Computed values

crystal, symmetry, system, method, remark, result, measured
Al2 Ni1, "C2/m, no. 12", -0.75% biaxial strain in the (001) plane, PET-OMat-S (machine-learned potential), -, V/N 13.3 A^3/atom, -
Cs2 Mn2 O5 Rb2, "C2/c, no. 15", -, PBE+U, -, "a 7.370 Å; unit-cell edge length b 17.89 Å; lattice parameter c 7.825 Å; ∠(a, c) of the conventional cell 105.7 deg", -
Ag1 Cl6 Li5, "P-3m1, no. 164", -, PET-MAD-S 1.6 (machine-learned potential), -, elastic modulus C44 18.54 GPa; Voigt-Reuss-Hill Poisson ratio ν_VRH 0.269; polycrystalline P-wave velocity 4.728 km/s; transverse sound velocity vt of the polycrystalline aggregate 2.658 km/s; Debye temperature from elastic constants 338.4 K, -
HfGe2SiO8, P3, "+2.4% biaxial strain in the (0001) plane, other dimensions held", GGA-PBE, -, calculated band-gap energy 3.38 eV, -
Cd1 F4 Sr1, "R-3m, no. 166", at 12 GPa, PBE0@PBE, -, calculated lowest direct bandgap 7.879 eV, -
Se1 Te3 W2, "P-3m1, no. 164", -, rev-vdW-DF2, -, hole conductivity effective mass (directional harmonic mean) 0.672 mₑ; configurational energy relative to the ordered P3m1 structure containing 7% unlike pairs 1.015 meV/atom, -
D019 Ti3Ga, P63/mmc, -0.75% biaxial strain in the (0001) plane, GGA-PBEsol, without LO-TO splitting, highest Γ-point phonon frequency 298 1/cm, -
Au3 Co3 Pd1 Zn1, "P4mm, no. 99", -, AM05, -, density of states N(E) averaged over approximately EF ± 0.2 eV 1.093 states/eV per atom; spin polarization near EF -74.69 %; maximum local spin moment 1.799 μ_B, -
Ba1 Cd4 Mg1 Sb4, "P2/m, no. 10", -, PET-OMat-S (machine-learned potential), without LO-TO splitting, highest Γ-point phonon frequency 147 1/cm, -
Cr3Fe3Sn2, Amm2, -, SevenNet-l3i5 (machine-learned potential), -, heat of formation 0.13 eV atom⁻¹, -
Ge4 S1 Se7, "C2, no. 5", +1.5% biaxial strain in the (010) plane, GGA-PBE, doubtful, hole conductivity effective mass (directional harmonic mean) 0.550 mₑ, -
C6 Cs2 Li1 Mn1 N6, "Fm-3m, no. 225", -2% uniaxial strain along [110], GGA-PBE, -, net spin moment 0.12 Bohr magnetons per atom, -
Al3 As1 P1 Sb1, "P3m1, no. 156", -, GGA-PBE, -, V/N 24.7 A^3/atom, -
Cd1 O4 Sn3, "P4mm, no. 99", on the lattice of MgSn3O4, GGA-PBEsol, -, calculated band-gap energy 0.20 eV, -
Y2MnNiO6, P21/c, -, PBE+U, -, "a 5.270 Å; unit-cell edge length b 5.590 Å; lattice parameter c 9.192 Å; ∠(a, c) of the conventional cell 124.6 deg", "a = 5.22, b = 5.553 Å (10 K, neutron powder diffraction, on the paper's own axes)"
Sn1 Ta2, "P6_3/mmc, no. 194", on the lattice of Ta2Ga, AM05, -, density of states N(E) averaged over approximately EF ± 0.2 eV 0.751 states/eV per atom, -